Simulation summary

* LiC (space group #71), ε_biax = -1.5% in the (100) plane: DFT-PBEsol atomic volume 11.1 Å³/atom [experimental value: unstrained LiC (Immm): volume = 11.99 Å³/atom (diffraction)]
* W2SSe3 (space group #31), ε_biax = -2.25% in the (001) plane: PBE+D3(BJ) (remark: without LO-TO splitting) highest optical phonon frequency at Γ 400 cm^-1
* W2S3Se, free-standing 2D crystal, +3% uniaxial strain along the shortest lattice vector: Stillinger-Weber (force field) strain energy per atom 9.475 meV per atom, uniaxial membrane stress (negative in compression) 3.424 N/m
* laitakarite (Bi4Se3) (space group R-3m), +1% biaxial strain in the (11-20) plane: PBEsol+D3 computed band gap 0.00 eV
* full-Heusler MnRh2Ge: DFT-PBE average DOS within approximately ±0.2 eV of the Fermi level 0.502 states/eV per atom, mean Fermi speed 3.848 10⁵ m/s, degree of spin polarisation around EF 15.44 %, largest single-site spin moment (m_max) 3.696 μB, orientationally averaged unscreened plasma frequency 4.327 eV, direction-averaged resistivity scaling figure of merit (ρ0λ) 12.98 10⁻¹⁶ Ω m²
* HfPtSi (space group #216): DFT (r2SCAN) bulk modulus 174 GPa
* SrCaRu2O6 (space group #121), ε_biax = -2.4% in the (001) plane: MACE-MPA-0 (machine-learned potential) atomic volume 11.9 Å³/atom
* TiCo2Al2 (space group #139), ε_biax = +1% in the (001) plane: PET-OMat-S (machine-learned potential) atomic volume 13.5 Å³/atom
* MoCu (space group #129), using the TiCu cell parameters: DFT-PBEsol average DOS within approximately ±0.2 eV of the Fermi level 0.684 states/eV per atom, mean Fermi speed 3.804 10⁵ m/s
* Ta3V3N4 (space group #99): PET-OMat-S (machine-learned potential) bulk modulus 292 GPa
* MgZn3O4 (space group #8), +1% [001] uniaxial strain, lateral dimensions fixed: HSE06@PBE computed Eg^dir 3.088 eV [experimental value: Mg0.25Zn0.75O (alloy, wurtzite, P63mc): band gap = 3.8 eV (film, 300 K, optical absorption)]
* B2 CoAl (space group Pm-3m): SCAN atomic volume 11.1 Å³/atom
* Si3Sn (space group #115), ε_biax = -1.6% in the (001) plane: GFN1-xTB (tight binding) (remark: without LO-TO splitting) highest optical phonon frequency at Γ 467 cm^-1
* CuAu-ordered Ga2SbAs, ε_biax = -0.5% in the (001) plane: hybrid DFT (HSE06) computed band gap 0.41 eV [experimental value: unstrained GaAs0.5Sb0.5 (alloy, F-43m): band gap = 0.81 eV]
* SrCdO2 (space group #166), using the SrCaO2 cell parameters: DFT (r2SCAN) computed band gap 2.33 eV
* SnReTe4 (space group #10): DFT-PBEsol atomic volume 27.2 Å³/atom
* Cd5S3Se2 (space group #160), ε_biax = -1% in the (11-20) plane: DFT-PBEsol electron effective mass m* 0.08 m_0
* Sb2Al3As5 (space group #160): SevenNet-0 (machine-learned potential) (remark: without LO-TO splitting) highest optical phonon frequency at Γ 302 cm^-1
* O3-NaRhO2 (space group #166), ε_biax = +1.5% in the (0001) plane: DFT-PBEsol static dielectric constant κ 10.6
* Sn2Si4CGe5 (space group #8): PET-MAD-S 1.6 (machine-learned potential) bulk modulus 76 GPa
* monoclinic LaTaO4, +0.5% [010] uniaxial strain: DFT (LDA) (remark: doubtful) electron effective mass m* 0.94 m_0
* InAl4P5 (space group #160): DFT-PBEsol computed band gap 1.05 eV
* SnSb (space group #191), at 1.5 GPa: DFT (r2SCAN) ΔV/V -2.604 %
* CdHg2Zn2S5 (space group #44), ε_biax = +1.5% in the (010) plane: DFT (r2SCAN) longest Hg–X distance (X = first-shell neighbor) 2.574 Å, out-of-plane strain normal to (010) -1.317 %
* AlB3N4 (space group #44), at 1 GPa: rVV10 computed band gap 2.49 eV
* RuSbBr6 (space group P-31m), on the lattice of RuIrBr6: DFT (LDA) (remark: doubtful: the smearing may have much effect on the result) average DOS within approximately ±0.2 eV of the Fermi level 0.871 states/eV per atom, largest single-site spin moment (m_max) 0.000 μB
* Cd4SSeTe2 (space group #6): SevenNet-0 (machine-learned potential) formation energy per atom -0.54 eV/atom
* cubic perovskite PbSnO3 (space group Pm-3m): DFT-PBE density 8.838 g cm⁻³, mean NN distance 2.234 Å, cell length a 4.126 Å, mean bond length between the Pb site and its 12 nearest neighbours 2.918 Å [experimental value: PbSnO3 (phase not stated): density = 8.1 g/cm³]
* AgCuCd (space group #74), +1.5% [001] uniaxial strain, lateral dimensions fixed: PET-OMat-S (machine-learned potential) strain energy per atom 1.113 meV per atom, uniaxial stress σ (positive in tension) 1.335 GPa
* MgCuZnO3 (space group #156), using the MgCdZnO3 cell parameters: HSE03 net magnetization 0.17 Bohr magnetons per atom
* Ba2ZrTiO6 (space group Amm2), -1% uniaxial strain along [100]: rigid-ion Morse (force field) (remark: doubtful) strain energy per atom 1.116 meV per atom, uniaxial stress σ (positive in tension) -2.630 GPa
* CoAgAl (space group #107), -0.8% [001] uniaxial strain: DFT (r2SCAN) mean Fermi speed 4.696 10⁵ m/s